DFT results

r2SCAN predicts that LiCuF4 (space group Cmc21) has a mass density of 3.53 g/cm³, a formation energy with respect to competing phases of 62 meV atom⁻¹ and a cohesive energy Ec of 3.63 eV atom⁻¹. Measurements on LuFe6Ge6 (P6/mmm) find an ordered moment of 1.45 μB (powder, for Fe, 295 K, neutron diffraction). PBE gives hexagonal LuFe6Ge6 (space group P6/mmm) a maximum on-site magnetic moment of 1.88 μB, a volume magnetization μ0M of 0.00 T, an absolute DOS spin polarization at EF of 0.0 % and an energy advantage of parallel spin alignment over the best alternative arrangement of -21 meV per magnetic atom. r2SCAN+U predicts that Li9Fe5O14 (space group C2/m) has a maximum on-site magnetic moment of 3.97 μB, a volume magnetization μ0M of 0.63 T and an energy advantage of parallel spin alignment over the best alternative arrangement of -4 meV per magnetic atom. r2SCAN gives tetragonal RbBeVS4 (space group I-4) a V/N of 24.7 A^3/atom. r2SCAN+rVV10 predicts that hexagonal NaBaAs (space group P-62m) has a heat of formation of -1.08 eV atom⁻¹. LDA predicts that monoclinic Mn2PtO6 (space group C2/m) has a magnetization M of 0.00 μB per atom. r2SCAN gives monoclinic La2RuIrC4 (space group Pc) a mass density of 8.51 g/cm³, a cohesive energy Ec of 6.80 eV atom⁻¹ and a DOS at EF of 0.38 per eV per atom. r2SCAN+U+rVV10 predicts that tetragonal MgNiO2 (space group P4/mmm) has a mass density of 5.24 g/cm³ and a formation energy with respect to competing phases of -5 meV atom⁻¹. r2SCAN gives cubic MnZn2 (space group Fd-3m) a heat of formation of -0.10 eV atom⁻¹. In the lab, RbI (rocksalt, Fm-3m) shows a band gap of 6.1 eV. HSE06 predicts that CsCl-type RbI (space group Pm-3m) has a theoretical direct gap Eg^dir of 4.69 eV. PBEsol+DMFT at 600 K with a fixed double counting predicts that tetragonal Cr3PtN (space group P-4m2) (double counting: fixed, kelvin: 600) has a magnetic-ion contribution to the states at the poorer edge of the DMFT gap (0 if there is no gap or a wide band sets it) of 0.0 %. r2SCAN+D3 gives Ca(OH)2·3H2O (space group P1) a V/N of 7.6 A^3/atom.